Simulation summary

We ran HSE on cubic AuGeSb in P213 (in the AuSnSb lattice) and found that its theoretical band gap is 0.00 eV. When Au2ZnSiTe4 in I-4 is calculated with r²SCAN, the theoretical band gap is 0.16 eV. When ZrTiSi2O8 in Immm is calculated with DFT-LDA, the theoretical band gap is 1.29 eV. We ran HSE12s on rhombohedral Li4AgCl5 in R3m (+1% strain applied along the [1-100] axis) and found that its theoretical band gap is 4.40 eV. When monoclinic N (nitrogen) in C2/c is calculated with HSE06+D3(BJ) (remark: doubtful: it relaxed to a cell whose proportions differ from the given one's by over 8%), the theoretical band gap is 9.54 eV. In the lab, N2 (Pa-3) shows an optical gap of 8.5 eV (film, 6 K, VUV absorption). We ran HSE on tetragonal YAuOSe in P4/nmm and found that its theoretical band gap is 1.30 eV. We ran WC on cubic RhCoP in F-43m and found that its theoretical band gap is 0.00 eV. We ran LC-ωPBE on orthorhombic ZnCd3SSe2Te in Amm2 and found that its theoretical band gap is 5.61 eV.